First-principles data

Formula; Symmetry; System; measured; Method; Remark; Theoretical E_gap [eV]
AgTe2S; Cm; -; -; HSE; -; 0.00
MgHgS2; Pmn21; -; -; HSE; -; 1.86
GaZnBa; P63/mmc, no. 194; -; -; HSEsol; -; 0.00
In2Al3AsBi4; R3m, no. 160; -; -; HSE; -; 0.00
SnSiGe2; P-4m2, no. 115; -2.25% biaxial strain in the (001) plane, other dimensions held; -; PBE0; -; 1.30
CdI2-type hafnium disulfide; -; at 1 GPa; HfS2 (1T octahedral layered, P-3m1) at ambient pressure: band gap 1.96 eV; evGW0@r²SCAN; -; 2.16
germanium phosphide (GeP); R3m, no. 160; -; GeP (C2/m): band gap 0.9 eV; HSE06+D3(BJ); doubtful; 0.38
GaAl3O6; Pc, no. 7; +2% uniaxial strain along [010]; GaAl3O6 (alloy, R-3c): band gap 7.88 eV (film, XPS energy-loss onset); HSE; -; 6.20
Zn4Au3AgZr4; Imm2, no. 44; -; -; GGA-PBEsol; -; 0.00
PdRhTi4; P4/mmm, no. 123; -3% biaxial strain in the (001) plane, other dimensions held; -; HSE; -; 0.00
AlRhRuTi; F-43m, no. 216; -; -; HSE; -; 0.54
PtSnV2S8; P3m1, no. 156; -; -; rVV10; -; 0.00
In2Zr6N; Fm-3m, no. 225; -; -; HISS; -; 0.00
Al4GaPSb4; R3m, no. 160; +3% biaxial strain in the (0001) plane, other dimensions held; -; r²SCAN+SOC; -; 0.18
Pt2Nb; Immm, no. 71; +2% uniaxial strain along [010]; -; WC; -; 0.00
Ru2LaGeP; I4mm, no. 107; -1% biaxial strain in the (001) plane; -; HSE; -; 0.00
Ag2CaGe2; I4/mmm, no. 139; -; -; GGA-PBEsol; -; 0.00
palladium monotelluride (PdTe); R-3m, no. 166; -; PdTe (NiAs type, P63/mmc): band gap 0 eV (a metal, no gap); r²SCAN+rVV10; -; 0.00
Cd8S3SeTe4; P3m1, no. 156; -; -; LC-ωPBE; -; 5.55
C15 Co2Zr; -; -; -; HSE; -; 0.00
LiYTe2; P4/mmm; -; -; GGA-PBEsol; -; 0.00
ZnCdO2; C222, no. 21; -; -; GGA-PBEsol; -; 0.00
InGa2As3; I-4m2; -; -; evGW@r²SCAN; -; 1.05
PtGe2; Fm-3m; on the lattice of PtSn2; unstrained PtGe2 (Pnnm): band gap 0 eV (metallic, no gap); rMS-RPBEl; -; 0.00
Y3Mg5; I4/mmm, no. 139; on the lattice of Mg5Sc3; -; vdW-DF2; -; 0.00
Al2PtNi2Ca; Cmmm, no. 65; -; -; HSE; -; 0.00
P2Te3; C2/m, no. 12; -; -; rVV10; -; 0.00
ZnCd3S4; P-43m, no. 215; -; -; HSE; -; 2.35
SnSi3O8; Pmmm, no. 47; -; -; DD-r²SCANH; -; 6.89
SrGa2P2; P63/mmc; -; -; evGW@r²SCAN; -; 0.71
dichromium boride (Cr2B); I4/mcm, no. 140; -; band gap 0 eV (tetragonal, metallic, no gap); WC; -; 0.00
Bi3In4SbS4; P1, no. 1; -; -; GW (G0W0 from PBEsol); -; 1.21